DFT results

Formula & Symmetry & Case & measured & Functional & Remark & Average volume per atom [Å³/atom] \\
\hline
orthorhombic InGaPSb & #25 & -0.8% biaxial strain in the (001) plane & - & PET-OMAD-S+D3(BJ) (machine-learned potential) & - & 25.7 \\
rhombohedral Al$_4$As$_3$Sb & #160 & - & - & PET-OMAD-S (machine-learned potential) & - & 24.4 \\
tetragonal barium mercury zinc oxide (Ba$_2$HgZnO$_4$) & #123 & +1% biaxial strain in the (001) plane & - & PBE+D3 & - & 19.2 \\
cubic molybdenum diselenide & #205 & at 1.5 GPa & - & rev-vdW-DF2 & - & 20.1 \\
cubic indium(I) sulfide & #224 & - & - & r²SCAN & - & 44.8 \\
trigonal silver mercury titanium oxide (Ag$_2$HgTiO$_4$) & #164 & - & - & MACE-MPA-0 (machine-learned potential) & - & 14.4 \\
tetragonal copper & #139 & - & Cu (Fm-3m): volume 11.60 Å³/atom (diffraction) & GGA-PBEsol & - & 11.5 \\
tetragonal scandium barium niobium oxide (ScBa$_2$NbO$_6$) & #123 & +1.5% biaxial strain in the (001) plane & - & GGA-PBEsol & - & 14.2 \\
tetragonal beryllium telluride (BeTe$_3$) & #113 & - & - & vdW-DF2 & - & 34.9 \\
cubic intermetallic MgAgCd$_2$ & #225 & - & - & PET-OMat-S (machine-learned potential) & - & 20.1 \\
Si2GeN4 & P21/m & - & - & GGA-PBEsol & - & 11.1 \\
orthorhombic InB$_7$P$_8$ & #25 & - & - & rev-vdW-DF2 & - & 17.4 \\
monoclinic magnesium zinc oxide (Mg$_7$ZnO$_8$) & #10 & +1.5% biaxial strain in the (010) plane & - & rigid-ion Morse (force field) & - & 9.7 \\
cubic zinc sulfide & - & -0.5% uniaxial strain along [110] & unstrained ZnS (F-43m): volume 19.09 Å³/atom (diffraction) & r2SCAN+D3(BJ) & - & 19.1 \\
antiperovskite Fe$_3$GaC & - & - & - & PET-OMat-S (machine-learned potential) & - & 10.5 \\
orthorhombic hafnium zirconium chromium nitride (Hf$_2$ZrCrN$_4$) & #25 & - & - & GGA-PBE & - & 11.3 \\
SrFeNO2 & P4/mmm & - & - & SevenNet-0 (machine-learned potential) & - & 12.0 \\
eitelite Na$_2$MgC$_2$O$_6$ & - & at 7.5 GPa & Na2MgC2O6 (R-3) at ambient pressure: volume 10.54 Å³/atom (diffraction) & r²SCAN & - & 9.5 \\
monoclinic cobalt platinum nickel silicide (CoPtNi$_2$Si$_4$) & #6 & -2% biaxial strain in the (001) plane & - & GFN1-xTB (tight binding) & doubtful: it relaxed to a cell whose proportions differ from the given one's by over 8% & 13.7 \\
PdNiGeSi & Pmm2 & at 4.5 GPa & - & optB86b-vdW & - & 13.5 \\
tetragonal intermetallic RbNi$_4$In$_2$ & #140 & - & - & GGA-PBE & - & 18.7 \\
GeBiSbTe4 & C2/m & - & - & PET-OMat-S (machine-learned potential) & - & 31.3 \\
double perovskite Bi$_2$MnNiO$_6$ & #14 & - & - & PBE+U & - & 12.0 \\
rhombohedral bismuth manganese iron oxide (Bi$_2$MnFeO$_6$) & #146 & - & - & GGA-PBEsol & - & 11.7 \\
TiSnS4 & P3m1 & - & - & PBE+D3(BJ) & - & 20.7 \\
rhombohedral nickel oxide & #166 & -2% uniaxial strain along [11-20] & unstrained NiO (Fm-3m): volume 9.08 Å³/atom (diffraction) & GGA-PBEsol & - & 8.7 \\
orthorhombic PbSi$_3$C$_2$Ge$_2$ & #35 & - & - & r²SCAN & - & 16.9 \\
Ga4Al3As6P & I-4m2 & - & - & GFN1-xTB (tight binding) & - & 22.9 \\
tetragonal zirconium tungsten telluride (ZrWTe$_8$) & #89 & +1% biaxial strain in the (110) plane & - & PET-MAD-S 1.6 (machine-learned potential) & - & 31.3 \\
monoclinic magnesium zinc oxide (MgZn$_7$O$_8$) & #6 & -1.5% uniaxial strain along [001] & - & rigid-ion Morse (force field) & - & 11.6 \\
orthorhombic tantalum vanadium nitride (TaVN$_2$) & #44 & -3% uniaxial strain along [010] & - & GGA-PBE & - & 9.7 \\
tetragonal tungsten molybdenum oxide (WMoO$_6$) & #99 & - & - & SevenNet-0 (machine-learned potential) & - & 14.5 \\